First-principles data

[HSE06+D3] Zr₂PdS₆ in P1̄, No. 2: mass density = 4.218 g/cm³, mean nearest-neighbor separation = 2.317 angstrom, unit-cell edge length a = 3.448 angstrom, lattice parameter b = 5.968 angstrom, c = 9.920 angstrom, average of the 7 shortest interatomic distances from the Zr site = 2.619 angstrom
[r²SCAN] cubic perovskite TiLaO₃: mass density = 6.394 g/cm³, mean nearest-neighbor separation = 2.131 angstrom, unit-cell edge length a = 3.936 angstrom, average of the 12 shortest interatomic distances from the La site = 2.783 angstrom; vs expt.: a = 3.92 Å (diffraction)
[r²SCAN] Co₆NiTa₂V₂ in P3m1, No. 156: mass density = 10.80 g/cm³, mean nearest-neighbor separation = 2.366 angstrom, unit-cell edge length a = 3.976 angstrom, c = 9.840 angstrom, average distance from the V site to the atoms in its nearest-neighbour shell = 2.488 angstrom
[HSE06] Be₂C₃ in Pnnm, No. 58: mass density = 2.213 g/cm³, mean nearest-neighbor separation = 1.508 angstrom, unit-cell edge length a = 4.752 angstrom, lattice parameter b = 5.442 angstrom, c = 3.137 angstrom, average of the 5 shortest interatomic distances from the Be site = 1.956 angstrom
[PBEsol] AgSmSe₂ in R3̄m, No. 166: mass density = 7.422 g/cm³, mean nearest-neighbor separation = 2.853 angstrom, unit-cell edge length a = 4.247 angstrom, c = 17.89 angstrom, average of the 6 shortest interatomic distances from the Ag site = 2.836 angstrom
[PBEsol] CrNi₄ in I4/m, No. 87: mass density = 9.153 g/cm³, mean nearest-neighbor separation = 2.432 angstrom, unit-cell edge length a = 5.505 angstrom, c = 3.433 angstrom, average of the 12 shortest interatomic distances from the Ni site = 2.452 angstrom
[PBEsol] CaMgC2N4 in R-3m: mass density = 2.392 g/cm³, mean nearest-neighbor separation = 1.506 angstrom, unit-cell edge length a = 3.452 angstrom, c = 29.15 angstrom, average of the 6 shortest interatomic distances from the Ca site = 2.384 angstrom
[r²SCAN] RbK₂P in Pm3̄m, No. 221: mass density = 1.985 g/cm³, mean nearest-neighbor separation = 3.419 angstrom, unit-cell edge length a = 8.668 angstrom
[r²SCAN] Sr₂Y₂O₅ in P4/mmm, No. 123: mass density = 4.731 g/cm³, mean nearest-neighbor separation = 2.315 angstrom, unit-cell edge length a = 4.319 angstrom, c = 8.148 angstrom, average of the 5 shortest interatomic distances from the Y site = 2.175 angstrom
[PBEsol] Mo in I4/mmm: mass density = 10.18 g/cm³, mean nearest-neighbor separation = 2.610 angstrom, unit-cell edge length a = 2.610 angstrom, c = 4.597 angstrom, average of the 12 shortest interatomic distances from the Mo site = 2.835 angstrom; vs expt.: Mo (bcc, Im-3m): density 10.22 g/cm³ (293 K)
[r²SCAN+D3(BJ)] CuS2 in R-3m: mass density = 4.424 g/cm³, mean nearest-neighbor separation = 2.324 angstrom, unit-cell edge length a = 3.380 angstrom, c = 14.54 angstrom, average of the 3 shortest interatomic distances from the S site = 2.324 angstrom; vs expt.: CuS2 (pyrite type, Pa-3): density 4.24 g/cm³
[r²SCAN] Nb₃V₃RhGa in R3, No. 146: mass density = 8.200 g/cm³, mean nearest-neighbor separation = 2.521 angstrom, unit-cell edge length a = 7.018 angstrom, c = 8.607 angstrom, average of the 14 shortest interatomic distances from the Nb site = 2.892 angstrom